PBEsol run on CaAg2 in Imma, -2% biaxial strain in the (001) plane finished: V/N = 21.9 Å3/atom; vs observed: unstrained CaAg2 (Imma): volume 23.05 Å³/atom (diffraction)
PBEsol run on intermetallic Pd4Ag5 in Immm, +1.5% biaxial strain in the (100) plane finished: V/N = 15.9 Å3/atom
LDA+U run on infinite-layer CuSrO2 finished: V/N = 12.5 Å3/atom
r²SCAN run on intermetallic Pt7Ni in I4/mmm (remark: not the ground state) finished: V/N = 14.8 Å3/atom
r²SCAN run on Na2SnTe3 (sodium tin telluride) in Cmc21 finished: V/N = 39.3 Å3/atom
HSE06 run on Zn2Ni4CoFeC2 in I4/mmm finished: V/N = 10.2 Å3/atom
r²SCAN run on In2Al2NPAs2 in Amm2 finished: V/N = 21.3 Å3/atom
PET-OMat-S (machine-learned potential) run on Cd3MgS3Te in P3m1 finished: V/N = 27.7 Å3/atom
MACE-MPA-0 (machine-learned potential) run on antiperovskite InLa3O finished: V/N = 26.0 Å3/atom
r²SCAN run on intermetallic NbRh3 in P63/mmc finished: V/N = 14.5 Å3/atom; vs observed: NbRh3 (Pm-3m): volume 14.43 Å³/atom (diffraction)
rVV10 run on COS in R3m, +1% biaxial strain in the (10-10) plane finished: V/N = 20.5 Å3/atom
r²SCAN run on CsY5S8 (cesium yttrium sulfide) in C2/m finished: V/N = 27.5 Å3/atom
HSE06 run on Cd2TeSO8 in P-4m2 finished: V/N = 27.2 Å3/atom
rVV10 run on C6H10INO2 in P-1 (remark: doubtful: the cell isn't fully relaxed) finished: V/N = 9.9 Å3/atom; vs observed: volume 10.57 Å³/atom (293 K, diffraction)
HSE06 run on NbCr3C2N2 in C2/m finished: V/N = 8.7 Å3/atom
PBEsol run on AlGa7As2Sb6 in Pm, +2.4% biaxial strain in the (001) plane finished: V/N = 27.8 Å3/atom
r²SCAN+D3(BJ) run on C18H10S4 in P-1, at 4 GPa finished: V/N = 9.9 Å3/atom
PBEsol run on Ni2AgSbTe4 in I-42m finished: V/N = 27.3 Å3/atom
PET-OMat-S (machine-learned potential) run on intermetallic Pt2Cu3Ga2 in R3m, -1.5% uniaxial strain along [0001] finished: V/N = 14.1 Å3/atom
GFN1-xTB (tight binding) run on Ti4O5 in I4/m, +1% uniaxial strain along [001] finished: V/N = 10.0 Å3/atom
r²SCAN run on CdO in Fm-3m, +1% biaxial strain in the (110) plane finished: V/N = 13.2 Å3/atom; vs observed: unstrained CdO (Fm-3m): volume 12.94 Å³/atom (diffraction)
PET-OMat-S (machine-learned potential) run on intermetallic HfZrZn2Ga4 in I4/mmm, -0.5% biaxial strain in the (110) plane finished: V/N = 16.7 Å3/atom
r²SCAN run on Os2BC3 in Fmm2 finished: V/N = 9.9 Å3/atom
r²SCAN+D3(BJ) run on intermetallic AgTi4 in R-3m finished: V/N = 16.9 Å3/atom
PET-OMat-S (machine-learned potential) run on ScIrCoGe (scandium iridium cobalt germanide) in F-43m, at 5 GPa finished: V/N = 14.2 Å3/atom
r²SCAN+SOC run on La2TaPt4Si3 in P-4m2 finished: V/N = 18.9 Å3/atom
EAM (force field) run on intermetallic NiAu5 in C2/m (remark: doubtful: it relaxed to a cell whose proportions differ from the given one's by over 8%) finished: V/N = 16.1 Å3/atom
PBEsol run on InAl4AsPSb3 in P1, P1 order with 80% unlike pairs finished: V/N = 26.8 Å3/atom
optB88-vdW run on CaTiH4 (calcium titanium hydride) in R-3m finished: V/N = 9.4 Å3/atom
optB86b-vdW run on KNaAl2Ge2 (potassium sodium aluminum germanide) in P4mm finished: V/N = 23.8 Å3/atom
PBEsol run on Y4ZrN5 in I4/m finished: V/N = 13.7 Å3/atom
HSE06 run on intermetallic MnCo2Pt9 in P4/mmm finished: V/N = 14.8 Å3/atom